Calculated properties

Calculations on Sc₁₆Ge₁₅RuO₅₆ (#166) with DFT-r2SCAN yield a volume of 10 Å³ per atom.
Calculations on InHf4N3 (P63/mmc) with DFT-r2SCAN yield a volume of 14 Å³ per atom.
Calculations on Ca2CeO4 (Pbam) with DFT-r2SCAN yield a volume of 14 Å³ per atom.
Calculations on Tm₂PbTe (#141) with r2SCAN+rVV10 yield a volume of 29 Å³ per atom.
In experiments on CrB (Cmcm), the volume is 8.50 Å³/atom (diffraction). Calculations on orthorhombic chromium monoboride with DFT-r2SCAN yield a volume of 8 Å³ per atom.
With DFT-r2SCAN, we obtain for Ag₂SnSeS₂ (#36) a volume of 26 Å³ per atom.
With DFT-r2SCAN, we obtain for AgPd3S4 (P42/m) a volume of 18 Å³ per atom.
With r2SCAN+rVV10, we obtain for CuVP₂Se₆ (#1) a volume of 23 Å³ per atom.
Calculations on YCo2Ge2 (I4/mmm) with DFT-r2SCAN yield a volume of 16 Å³ per atom.
With DFT-r2SCAN, we obtain for CoTi₇(CO₃)₁₆ (#2) a volume of 12 Å³ per atom.
Calculations on Cu3Mg2SbO6 (R-3c) with DFT-HSE06 yield a volume of 12 Å³ per atom.
With r2SCAN+rVV10, we obtain for Ga₄SnAs₂S (#121) a volume of 24 Å³ per atom.
With r2SCAN+rVV10, we obtain for YCu₂ScTe₄ (#156) a volume of 27 Å³ per atom.
In experiments on LaPd2Ga3 (P6/mmm), the volume is 18.29 Å³/atom (diffraction). With DFT-r2SCAN, we obtain for LaPd₂Ga₃ (#191) a volume of 18 Å³ per atom.
With HSE06+D3, we obtain for MgSn7(SCN)8F8 (Cm) a volume of 19 Å³ per atom.
Calculations on K₈Ag₈Bi₇RhCl₄₀ (#2) with HSEsol yield a volume of 30 Å³ per atom.
Calculations on Ca₄LaTe₅ (#166) with r2SCAN+rVV10 yield a volume of 32 Å³ per atom.
Calculations on BaNi₂Si (#59) with DFT-r2SCAN yield a volume of 20 Å³ per atom.
With DFT-r2SCAN, we obtain for La₃Fe₅O₁₂ (#230) a volume of 13 Å³ per atom.
With DFT-r2SCAN, we obtain for WAl₃₁ (#221) a volume of 16 Å³ per atom.
With DFT-r2SCAN, we obtain for Ti₄AlBi₂ (#140) a volume of 20 Å³ per atom.
Calculations on NdMnIrSi₂ (#129) with DFT-r2SCAN yield a volume of 18 Å³ per atom.
Calculations on Sc₂AgSi₂ (#127) with DFT-r2SCAN yield a volume of 18 Å³ per atom.
Calculations on CuInSnS₄ thiospinel (#74) with DFT-r2SCAN yield a volume of 21 Å³ per atom.
With r2SCAN+rVV10, we obtain for Ag₄TeS₅ (#1) a volume of 21 Å³ per atom.
When BaBr2 (Pnma) is measured, the volume is 33.90 Å³/atom (diffraction). Calculations on orthorhombic barium bromide with DFT-r2SCAN yield a volume of 35 Å³ per atom.
Calculations on Sr₃TaO₆ (#14) with r2SCAN+rVV10 yield a volume of 15 Å³ per atom.
With r2SCAN+rVV10, we obtain for CsMo₃Te₃ (#176) a volume of 29 Å³ per atom.
With DFT-r2SCAN, we obtain for Sr₂Rh₄SnSb₃ (#115) a volume of 22 Å³ per atom.
With r2SCAN+rVV10, we obtain for copper(II) tetracyanoborate (#12) a volume of 15 Å³ per atom.
With DFT-r2SCAN, we obtain for Ni₂GaAs (#14) a volume of 13 Å³ per atom.
With DFT-r2SCAN, we obtain for Mn₃Pd (#115) a volume of 15 Å³ per atom.